First-principles data

(0 0 1)-oriented scheelite-type yttrium orthovanadate surface by r²SCAN → E$_{vac}$ − E$_{VBM}$ 7.56 eV
(0 0 1)-oriented Ce1 La1 O5 Ti1 surface in P2$_1$/m by r²SCAN → E$_{vac}$ − E$_{VBM}$ 2.32 eV
(1 0 0)-oriented orthorhombic zinc silicon nitride surface in Pna2$_1$ by r²SCAN → E$_{vac}$ − E$_{VBM}$ 5.64 eV
(2 1 1)-oriented Ca1 Cu3 O4 surface in Pm$\bar{3}$n by r²SCAN+U+rVV10 → E$_{vac}$ − E$_{VBM}$ 5.45 eV
(1 0 0)-oriented Ge1 S3 Si1 surface in P2$_1$/c by r²SCAN → E$_{vac}$ − E$_{VBM}$ 6.06 eV
La5Al3Ti3O18 in P-1, (011) surface by r²SCAN → E$_{vac}$ − E$_{VBM}$ 6.32 eV
(1 0 0)-oriented F12 Ga1 Li1 Mg4 surface in I4$_1$md by r²SCAN → E$_{vac}$ − E$_{VBM}$ 8.31 eV
(1 0 0)-oriented hafnium ditelluride surface in Fd$\bar{3}$m by r²SCAN+rVV10 → E$_{vac}$ − E$_{VBM}$ 5.26 eV
(1 0 0)-oriented tin telluride surface in Pnma by r²SCAN → E$_{vac}$ − E$_{VBM}$ 4.44 eV
(1 0 0)-oriented B1 barium telluride surface by r²SCAN+rVV10 → E$_{vac}$ − E$_{VBM}$ 4.52 eV; vs experiment: BaTe (cubic, Fm-3m): ionisation energy 4.8 eV (298 K, photoelectric threshold)
(0 0 1)-oriented thorium pyrophosphate surface in P2$_1$ by r²SCAN → E$_{vac}$ − E$_{VBM}$ 7.89 eV
(1 1 0)-oriented Ag1 P3 Si2 surface in Cmc2$_1$ by r²SCAN+rVV10 → E$_{vac}$ − E$_{VBM}$ 5.62 eV
TiO2 in Cmcm, (001) surface by r²SCAN → E$_{vac}$ − E$_{VBM}$ 7.22 eV; vs experiment: TiO2 (P42/mnm): ionisation energy 7.36 eV (single crystal, (001) face, photoelectron spectroscopy)
CsGaSe2 in C2/c, (010) surface by r²SCAN → E$_{vac}$ − E$_{VBM}$ 4.73 eV
(0001)-oriented Ga1 Te3 surface in P$\bar{3}$m1 by r²SCAN+D4 → E$_{vac}$ − E$_{VBM}$ 4.53 eV
(11$\bar{2}$4)-oriented Mg2 S1 Se1 surface in P$\bar{6}$m2 by r²SCAN+rVV10 → E$_{vac}$ − E$_{VBM}$ 5.27 eV